{"formula": "layered LiCoO2", "xc": "PET-MAD-S 1.6+D3(BJ) (machine-learned potential)", "V/N [A^3/atom]": 7.9, "measured": "volume = 8.04 Å³/atom (298 K, diffraction)"}
{"formula": "monoclinic GaBiIn2S6", "sg": "Cm", "xc": "rVV10", "V/N [A^3/atom]": 24.8}
{"formula": "tetragonal ordered Ga0.75Al0.25P", "sg": "P-4m2", "case": "+1.5% biaxial strain in the (001) plane", "xc": "BEEF-vdW", "V/N [A^3/atom]": 21.3}
{"formula": "trigonal Mg2CdHgTe4", "sg": "P3m1", "case": "-2% biaxial strain in the (0001) plane", "xc": "SevenNet-l3i5+D3(BJ) (machine-learned potential)", "V/N [A^3/atom]": 33.3}
{"formula": "Hf3NiN", "sg": "Cmcm", "xc": "optPBE-vdW", "V/N [A^3/atom]": 15.7}
{"formula": "rhombohedral GeTe", "case": "+3% uniaxial strain along [11-20]", "xc": "MS0", "V/N [A^3/atom]": 26.6, "measured": "unstrained GeTe (Fm-3m): volume = 26.81 Å³/atom (diffraction)"}
{"formula": "tetragonal Cs2TiBr5I", "sg": "I4mm", "case": "+0.5% biaxial strain in the (110) plane", "xc": "r2SCANh+SOC", "V/N [A^3/atom]": 37.0}
{"formula": "trigonal NaGeO6I", "sg": "P312", "case": "-1% biaxial strain in the (0001) plane", "xc": "PET-OMat-S (machine-learned potential)", "V/N [A^3/atom]": 13.0}
{"formula": "orthorhombic NbGa", "sg": "Cmcm", "case": "-0.5% biaxial strain in the (010) plane", "xc": "DFT-r2SCAN", "V/N [A^3/atom]": 16.4}
{"formula": "monoclinic HfSnPt2Se8", "sg": "P2/m", "case": "+2.4% uniaxial strain along [100]", "xc": "vdW-DF-cx", "V/N [A^3/atom]": 23.6}
{"formula": "Cr4Ni", "sg": "Fmmm", "xc": "HSEsol", "V/N [A^3/atom]": 10.7}
{"formula": "tetragonal AuPO4", "sg": "I-4", "xc": "mBEEF", "V/N [A^3/atom]": 12.8}
{"formula": "K2PbHfTe4", "sg": "P2/m", "xc": "DFT-PBEsol", "V/N [A^3/atom]": 34.0}
{"formula": "hexagonal LaAuSi", "sg": "P63/mmc", "xc": "TM", "V/N [A^3/atom]": 22.7}
{"formula": "rhombohedral Ga5In2As4Sb3", "sg": "R3m", "xc": "DFT-r2SCAN", "V/N [A^3/atom]": 27.0}
{"formula": "tetragonal Fe4Ag5", "sg": "I4/mmm", "xc": "EAM (force field)", "V/N [A^3/atom]": 15.1}
{"formula": "Al2PAs", "sg": "R3m", "case": "+2.25% biaxial strain in the (0001) plane", "xc": "GFN1-xTB (tight binding)", "V/N [A^3/atom]": 22.1}
{"formula": "Mg2CdSc6In3", "sg": "C2/m", "case": "+1.2% biaxial strain in the (100) plane", "xc": "DFT-r2SCAN", "V/N [A^3/atom]": 22.6}
{"formula": "orthorhombic LaCuAl", "sg": "Imm2", "xc": "DFT-r2SCAN", "V/N [A^3/atom]": 21.9}
{"formula": "hexagonal PtCuAl2", "sg": "P-6m2", "xc": "DFT-PBEsol", "V/N [A^3/atom]": 14.2}
{"formula": "cubic SrAl", "sg": "Pm-3m", "xc": "DFT-HSE06", "V/N [A^3/atom]": 30.6}
{"formula": "orthorhombic GaAl2BP4", "sg": "Pmm2", "case": "at 4.5 GPa", "xc": "DFT-PBEsol", "V/N [A^3/atom]": 17.1}
{"formula": "cubic K2HfTeO6", "sg": "Fm-3m", "xc": "DFT-r2SCAN", "V/N [A^3/atom]": 12.8}
{"formula": "Zn2SnPbSb4", "sg": "I-4", "xc": "DFT-PBEsol", "V/N [A^3/atom]": 31.7}